Computed values

[rev-vdW-DF2] B substituting for one Co atom at a depth of 0.2 Å in Al/Co-terminated CoAl(110) (remark: this method missed its lab check on pure metals): substitution energy (B taken from gaseous BH3 minus 3/2 H2, Co returned to ferromagnetic solid Co) = 0.44 eV
[ωB97M(2)//PBE0-D3(BJ)] gas-phase reaction ReBr5 → ReBr4 + Br (remark: a ground state's spin is unsure): bond dissociation enthalpy at 298 K = 206.9 kJ/mol
[PBEsol ΔSCF on r²SCAN+rVV10 geometries] gaseous tris(tert-butoxy)(hydroxy)silane (Si(OH)(OtBu)3), C atom (bonded to 3 H and C; one of 9 alike), isolated molecule: core-level C 1s binding energy (from the vacuum level, calibrated to one measured line) = 290.20 eV, core-level C 1s binding-energy shift (relative to C bonded to 4 H in gaseous CH4) = -0.64 eV
[r²SCAN+rVV10//rev-vdW-DF2] the reaction CH3CH2CH2C* → CH3CH2CHC* + H* on Al/Sc-terminated Al3Sc(111) (remark: not checked against measurements): reaction energy (each species adsorbed separately) = -0.32 eV
[r²SCAN-D4//ωB97X-D3(BJ)] the gas-phase dissociative ionization e⁻ + HfCl3(dmp) → HfCl2(dmp)⁺ + Cl + 2 e⁻, dmp: 3-dimethylaminopropyl (remark: not checked against measurements): thermochemical threshold energy at 0 K = 10.52 eV
[DFT-r2SCAN] GeIn₄La₃ (I4/mcm, no. 140): lattice constant a = 8.690 Å, lattice constant c = 12.158 Å [experiment: a = 8.517, c = 11.902 Å (single crystal, single-crystal X-ray diffraction)]
[DFT-PBEsol] Hf₀.₅Zr₀.₅O₂, polar orthorhombic Pca21 structure, O sublattice 1.56% vacant with no charge compensation, (111) film at -2% biaxial strain, one quasi-random Hf16Zr16O63 cell, single domain, axis 1 the long one and 3 along the polarization as counted from fluorite (remark: not checked against measurements): elastic constant C44 = 88 GPa, elastic constant C55 = 97 GPa, elastic constant C66 = 135 GPa
[r²SCAN+rVV10] atomic H adsorbed on hydroxylated anatase TiO2(001), with 4.7 terminal OH per nm², coverage 0.78 per nm² (remark: a self-trapped state could be lower; the gap nearly closes, so it's sensitive to the cell and method; the real surface's reconstruction is left out): deformation energy of the surface = 1.53 eV, interaction energy of the deformed adsorbate and surface = -3.97 eV, nonlocal dispersion term of the adsorption energy = -0.04 eV, zero-point energy change on adsorption = 0.32 eV, highest harmonic wavenumber of the adsorbate = 3286 cm-1